{"formula": "PdH", "sg": "Fm-3m", "xc": "r2SCAN+D4", "ΔEf [eV per atom]": -0.1}
{"formula": "beta-Ag2Te", "sg": "P21/c", "xc": "r2SCAN+D3", "ΔEf [eV per atom]": -0.1, "measured": "formation enthalpy = -37.2 kJ/mol (298 K)"}
{"formula": "AgK₂S₄V", "sg": "Fddd, No. 70", "xc": "RPBE", "ΔEf [eV per atom]": -0.9}
{"formula": "I₃KO₁₃V₂", "sg": "Ima2, No. 46", "xc": "r²SCAN", "ΔEf [eV per atom]": -1.3}
{"formula": "KH", "sg": "Fm-3m", "xc": "PET-OMat (a learned potential that was trained on PBE), at its own relaxed structure and not DFT's", "ΔEf [eV per atom]": -0.2, "measured": "formation enthalpy = -57.7 kJ/mol, or -0.299 eV/atom (fcc)"}
{"formula": "orthorhombic OsB2", "sg": "Pmmn", "xc": "r2SCAN, corrected for spin-orbit coupling", "ΔEf [eV per atom]": -0.2}
{"formula": "C1b MnPtSn", "xc": "PBE", "ΔEf [eV per atom]": -0.3}
{"formula": "CoF₃Rb", "sg": "Pm3̄m, No. 221", "xc": "B3LYP", "ΔEf [eV per atom]": -2.8}
{"formula": "alpha-Na₃PS₄", "xc": "HSE06+D3", "ΔEf [eV per atom]": -1.1}
{"formula": "L21 AlPd₂Zr", "xc": "PBEsol", "ΔEf [eV per atom]": -0.8}
{"formula": "zircon-type DyO₄V", "xc": "vdW-DF-cx", "ΔEf [eV per atom]": -3.1}
{"formula": "PrPt2", "sg": "Fd-3m", "xc": "optB86b-vdW", "ΔEf [eV per atom]": -1.0}
{"formula": "CeSn₃", "sg": "Pm3̄m, No. 221", "xc": "revPBE", "ΔEf [eV per atom]": -0.5, "measured": "formation enthalpy = -234 kJ/mol (give or take 0.021, by direct calorimetry)"}
{"formula": "B₄Ce", "sg": "P4/mbm, No. 127", "xc": "RPBE", "ΔEf [eV per atom]": -0.6}
{"formula": "CuAs2O4", "sg": "P42/mbc", "xc": "PBE+D3", "ΔEf [eV per atom]": -1.0}
{"formula": "trirutile MgO₆Ta₂", "xc": "RPBE", "ΔEf [eV per atom]": -2.7}